Simulation summary

[RPBE adsorption energies and vibrations in a desorption rate by detailed balance] Pt/Ir(111) with an interlayer of Pd (150 °C): thermal desorption temperature = 352 K
[DFT-PBE] Y₂Hf₄W₉Re₃(0 0 1) surface [C2/m]: surface energy γ = 2.2 J/m^2
[DFT-r2SCAN] SmErRh₂Ga₄ [Amm2] (remark: 4f moments left out): net magnetization = 0.0 μB per atom
[r2SCAN+rVV10] Ba₂Sr₂Mo₃O₁₀(0 0 1) surface [I4/mmm]: surface energy γ = 1.0 J/m^2
[effective-mass theory with HSE06 parameters and dopant level, in ionisation statistics] GaAs with 1×10¹³ cm⁻³ Si at +0.3% strain: freezeout temperature = 33.9 K
[PBE] Rh₃Ag/Os(0001) at 0 °C: normalized first moment of the d-projected DOS = -1.91 eV, min. ΔE_ex with the 2nd layer = 1.07 eV, ΔE for CO adsorption = -1.75 eV, C–O stretching wavenumber of CO adsorbed at a top site = 2009 1/cm
[DFT-r2SCAN] LaOs₂B₂(1 1 1) surface [Fddd] (remark: on (111), nearest to B and Os): DFT-r2SCAN reaction barrier for N₂ dissociation from the adsorbed molecular precursor = 1.34 eV, r²SCAN transition state energy for dissociative chemisorption of N₂ = -0.16 eV, E_FS(N₂ dissociation, adjacent fragments, r²SCAN) = -1.76 eV
[DFT-r2SCAN] Nb₃Os₂CuSn₃ [Cc]: net magnetization = 0.0 μB per atom
[DFT-r2SCAN] PrNiHgH2 [P63/mmc], (10-12) surface, no spin: WF = 3.6 eV
[r2SCAN+rVV10] CaNiSiH(1 0 1) surface [Pnma], no spin: surface energy γ = 1.0 J/m^2
[r2SCAN, averaged at 300 K] Pb₂Cd(BO₃)₂ [P-3]: mean hole effective mass m_h* = 2.91 m₀
[DFT-r2SCAN] Y₅Sn₃ [P6₃/mcm]: ΔE_f = -0.9 eV/atom; vs measured: formation enthalpy -582.4 kJ/mol (calorimetry)
[DFT-r2SCAN] CsWO₃(OH) [P2₁]: theoretical density = 4.98 g/cm^3, cohesive energy (E_coh) = 5.22 eV/atom
[DFT-r2SCAN] bismuthinite (bismuth sulfide) [Pnma]: cell volume per atom = 26 Å3/atom; vs measured: volume 25.36 Å³/atom (diffraction)
[r2SCAN+D4] niobium oxide dibromide [C2]: theoretical density = 4.79 g/cm^3, E_compound − E_competing phases = -43 meV atom⁻¹
[DFT-r2SCAN] Ni₂PdSb₃Te [P3m1]: net magnetization = 0.0 μB per atom